Calculated properties

CsAg2TaS4 (Ama2) by r2SCAN+rVV10 -> atomic volume 28 Å³ per atom
KTl2ScF6 (R-3, no. 148) by r²SCAN -> ρ 5.56 g cm⁻³, energy relative to competing phases -7 meV/atom, atomization energy per atom 4.54 eV atom⁻¹
BaFe2O4 (C2, no. 5) by r2SCAN+U -> heat of formation -2.1 eV atom⁻¹
RuN2 (Pnnm) by GGA-PBE -> bulk modulus K 290 GPa; vs measured: bulk modulus 330 GPa (equation of state)
MnPtBi (F-43m, no. 216) by GGA-PBE -> site magnetic moment (max.) 4.01 Bohr magnetons, saturation magnetization 0.73 T, spin polarization ratio at the Fermi energy (absolute value) 27 %, ferromagnetic stabilization energy relative to the lowest competing magnetic order 107 meV per magnetic atom
Cs3CuO3 (P-1, no. 2) by r²SCAN -> total magnetic moment per atom 0.0 μ_B/atom
LiMnPtSi (F-43m, no. 216) by r²SCAN -> site magnetic moment (max.) 3.87 Bohr magnetons, saturation magnetization 0.87 T, spin polarization ratio at the Fermi energy (absolute value) 100 %, ferromagnetic stabilization energy relative to the lowest competing magnetic order 64 meV per magnetic atom
Sr2MnGeO6 (Fm-3m, no. 225) by r2SCAN+U -> ρ 6.01 g cm⁻³
Fe3O4 (Imma, no. 74) by r2SCANh -> ρ 5.18 g cm⁻³; vs measured: Fe3O4 (inverse spinel, Fd-3m): density 5.2 g/cm³
FeV(BO3)2 (R-3, no. 148), start: HSE06 by G0W0 from HSE06 -> HSE06+G0W0 band gap 3.13 eV, G0W0/HSE06 lowest spin-allowed direct bandgap 3.29 eV, spin splitting of the conduction band edge (HSE06+G0W0) 1.81 eV, splitting between majority- and minority-spin valence band edges in HSE06-based G0W0 1.60 eV
TiRuP (P-62m, no. 189) by r2SCAN+rVV10 -> atomic volume 14 Å³ per atom
Ni3Ga3Ge4 (I4mm, no. 107) by r²SCAN -> total magnetic moment per atom 0.0 μ_B/atom